| formula | symmetry | case | lab value | functional | remark | result |
|---|---|---|---|---|---|---|
| Ag3CsS2 | C2/m | chlorine on the sulfur site (site 1 of 2), x_Cl = 25% | - | PBEsol | - | lattice constant a 15.49 Å; lattice constant b 4.171 Å; lattice constant c 9.370 Å; mean distance from the doped site to its 4 nearest neighbours 2.907 Å; change in volume per atom 2.018 % |
| B4AlSb5 | Cm | neutral aluminum on the boron site (site 2 of 2), supercell size: 30 atoms | - | PBE | - | calculated gap between filled and empty levels 0.163 eV |
| MgGeO3 | C2/m | - | MgGeO3 (C2/c): volume = 10.88 Å³/atom (293 K, diffraction) | rigid-ion Morse (force field) | - | volume 10.7 Å³/atom |
| 1T-TiSSe | - | nanosheet, 2L | - | rev-vdW-DF2 | - | mean distance to the nearest neighbour 2.460 Å; height between the outermost atoms 8.879 Å; mean spacing of the layers 5.902 Å |
| Pb3S2Se | P-3m1 | (11-20)-oriented surface, 4.2 Å thick film | - | WC | - | calculated smallest direct gap 1.865 eV |
| InGaAlP3 | Imm2 | (010) surface, 5.9 Å film | - | PBEsol | - | surface energy 0.90 J/m2 |
| Fe3Al2Si3 | P-1 | (010) surface, 11.8 Å film | - | r²SCAN | - | work function 4.79 eV |
| La5YTa2O14 | C2/m | - | - | r²SCAN | - | hole mass (harmonic mean over directions) 2.188 m_e |
| Ti2TaHfO8 | C2/m | - | - | SevenNet-0 (machine-learned potential) | - | volume 11.6 Å³/atom |
| MoTe2 | - | neutral tellurium vacancy defect in a sheet, supercell size: 36 atoms | - | PBE | - | height between the outermost atoms 3.809 Å; mean outward shift of the defect site's first shell of neighbours -0.060 Å; largest shift of a host atom 0.164 Å |
| VAsBr | P3m1 | nanosheet, 1L | - | LDA | - | density of states within about 0.2 eV of the Fermi level 1.115 states/eV per atom; spin polarisation near the Fermi level 51.22 %; largest spin moment on one atom 0.655 μB |
| V2CuO6 | P-1 | (100)-oriented surface, 13.8 Å thick film | - | PBEsol | - | surface energy 0.45 J/m2 |
| ZrPtS4 | P3m1 | Nb substituting for Zr, 1 in 4 | - | r²SCANh | - | calculated widest gap near the Fermi level 0.247 eV; calculated gap between filled and empty levels 0.000 eV |
| ZnTe | P63mc | neutral Te vacancy (site 1 of 3), 36-atom cell, Te-rich | - | PBEsol | - | formation energy 3.05 eV |
| Hf2N2IBr | - | selenium on the bromine site in a sheet, 1-in-4 replacement | - | PBE | - | lattice constant a 3.648 Å; height between the outermost atoms 6.867 Å; mean distance from the doped site to its 6 nearest neighbours 2.983 Å; change in area per atom -1.063 % |
| Ag2S | Cmcm | nitrogen on the sulfur site, -2.4% (001) epitaxial strain, dopant fraction 1/8 | - | PET-OMat-S (machine-learned potential) | doubtful: it relaxed to a cell whose proportions differ from the given one's by over 8% | substitution energy 2.72 eV |
| Sn2SiGe3 | Cm | (010)-oriented surface, 6.3 Å film with H-terminated surfaces | - | PBE+D3(BJ) | - | calculated band gap 1.34 eV |
| MoWSe4 | Pmma | - | - | rev-vdW-DF2 | doubtful: it includes the strain energy of another functional's geometry | formation energy -0.61 eV/atom |
| SiWO4 | Cmmm | (100) surface, 6.4 Å film | - | LDA | - | density of states within about 0.2 eV of the Fermi level 0.096 states/eV per atom |
| InMg3Ag8La4 | Pm-3m | - | - | PET-MAD-S 1.6 (machine-learned potential) | - | formation energy -0.30 eV/atom |
| Hf3N4 | I4_1/amd | indium on the hafnium site (4-fold site), 1-in-12 replacement | - | PBE | doubtful: the moment doesn't fit the electron count, so bands are partly filled on this k-mesh | net spin moment of the cell 0.667 μB; largest spin moment on one atom 0.045 μB |
| L12-ordered Fe3Pt | - | - | - | MACE-MPA-0 (machine-learned potential) | - | formation energy -0.07 eV/atom |
| In3AlO6 | Cm | - | - | PBE | - | density 6.092 g/cm³; mean distance to the nearest neighbour 2.010 Å; lattice constant a 12.23 Å; lattice constant b 3.253 Å; lattice constant c 6.629 Å; β of the conventional cell 105.0 ° |
| BCT-ZnO | - | (100)-oriented surface, 5.5 Å thick film | ZnO (P63mc): ionisation energy = 7.82 eV (photothreshold) | PBEsol | - | ionization energy 5.45 eV |